crystal, symmetry, experiment, theory, bulk modulus B0 [GPa]
Be, "P63/mmc, hexagonal", bulk modulus = 120 GPa (298 K), optB86b-vdW, 121
AlB2-type TaB2, P6/mmm, "bulk modulus = 336.3 GPa (AlB2-type hexagonal, powder, equation of state from high-pressure X-ray diffraction)", rev-vdW-DF2, 309